Calculated properties

[DFT-PBEsol] ZrNbRe2 (P4/mmm), +3.38% shear strain between [100] and [001]: softest optical mode frequency at q = 0 (negative if unstable) = 126.0 cm^-1
[DFT-HSE06] VYSe4 (I41/a, #88): unit-cell edge length a = 6.380 Å, length of lattice vector c = 14.70 Å, theoretical density = 5.060 g cm⁻³, average nearest-neighbor distance ⟨dNN⟩ = 2.386 Å, average bond length from Y to its 8 closest atoms = 2.995 Å
[PET-OMAD-S (machine-learned potential)] InAgAuCa (F-43m, #216): volume = 21 A^3/atom
[MACE-MPA-0 (machine-learned potential)] SnTiSiGeO7 (P1), on the lattice of SnHfSiGeO7: softest optical mode frequency at q = 0 (negative if unstable) = 69.10 cm^-1
[DFT-r2SCAN] InAgLi2Cl6 (R3, #146): softest optical mode frequency at q = 0 (negative if unstable) = 42.56 cm^-1, mean electronic dielectric constant ε∞ = 3.362, isotropically averaged refractive index n(λ → ∞) = 1.834
[r²SCAN0] BiTeF (P3m1, #156), +1.6% [11-20] uniaxial strain, lateral dimensions fixed (remark: doubtful: a control may not isolate what it is meant to, or may not be quite as described): computed band gap = 2.4 eV
[MACE-MPA-0 (machine-learned potential)] Rb2AsCl5 (I4mm): bulk modulus B0 = 10 GPa
[HISS] NiAs-type SnPt (P63/mmc, #194), biaxially strained by +1.5% in the (0001) plane: volume = 20 A^3/atom [measured: unstrained SnPt (P63/mmc): volume = 19.91 Å³/atom (diffraction)]